Q: What does DFT-r2SCAN give for Sc3Pd2CuIn3 (space group P-62m)?
A: The volume is 18.9 Å³/atom.

Task: estimate the r2SCAN+U result for Mn5W(PO4)6 (space group P1).
Answer: volume 12.7 Å³/atom

Task: estimate the DFT-r2SCAN result for TiV3W2 (space group P-3m1).
Answer: volume 14.9 Å³/atom

Q: What does DFT-r2SCAN give for Nb6Ni16Ge7 (space group Fm-3m)?
A: The volume is 12.6 Å³/atom.

Q: What does DFT-r2SCAN give for Co4Ni4Rh (space group I4/mmm)?
A: The volume is 11.1 Å³/atom.

Q: What does r2SCAN+rVV10 give for PtSe2 (space group Pbca)?
A: The volume is 22.9 Å³/atom.
Experimentally, PtSe2 (P-3m1) has a volume of 20.18 Å³/atom (diffraction).

Task: estimate the DFT-r2SCAN result for WMoCr (space group I4mm).
Answer: volume 14.4 Å³/atom

Q: What does r2SCAN+rVV10 give for TlIrH2Cl8 (space group P-1)?
A: The volume is 22.6 Å³/atom.

Q: What does DFT-r2SCAN give for SrCa14Y (space group Amm2)?
A: The volume is 43.1 Å³/atom.

Task: estimate the DFT-r2SCAN result for Th2PtP2 (space group P63/mmc).
Answer: volume 22.2 Å³/atom

Q: What does DFT-r2SCAN give for ZnSnP2O7 (space group P-1)?
A: The volume is 14.0 Å³/atom.

Task: estimate the r2SCAN+rVV10 result for Ba6As3Se (space group P2_1/c).
Answer: volume 40.3 Å³/atom

Q: What does DFT-r2SCAN give for Hf2Ta2Al3 (space group P6/mmm)?
A: The volume is 17.7 Å³/atom.

Q: What does DFT-r2SCAN give for HoNiC2 (space group Amm2)?
A: The volume is 11.9 Å³/atom.
In the lab, it shows a volume of 11.90 Å³/atom (diffraction).

Q: What does DFT-r2SCAN give for MnCoSn (space group Pmmn)?
A: The volume is 15.5 Å³/atom.

Task: estimate the r2SCAN+rVV10 result for AsTeS3 (space group P2_1/c).
Answer: volume 26.5 Å³/atom

Task: estimate the r2SCAN+rVV10 result for TlPbInCl6 (space group P312).
Answer: volume 31.6 Å³/atom

Task: estimate the DFT-r2SCAN result for Ba2InAl7 (space group P-4m2).
Answer: volume 24.4 Å³/atom

Q: What does r2SCAN+rVV10 give for La2SeS2 (space group P-3m1)?
A: The volume is 27.8 Å³/atom.

Task: estimate the DFT-r2SCAN result for K3(B12H12)Cl (space group R-3m).
Answer: volume 11.1 Å³/atom

Q: What does DFT-r2SCAN give for ordered CaIn2.5Ga0.5 (space group I4/mmm)?
A: The volume is 24.8 Å³/atom.

Q: What does DFT-r2SCAN give for Cu2MnTe4 (space group Imma)?
A: The volume is 24.7 Å³/atom.

Q: What does r2SCAN+rVV10 give for NdSbOSe2 (space group P4/nmm)?
A: The volume is 23.4 Å³/atom.

Q: What does DFT-r2SCAN give for Pd3Pt2Au (space group P4/mmm)?
A: The volume is 15.4 Å³/atom.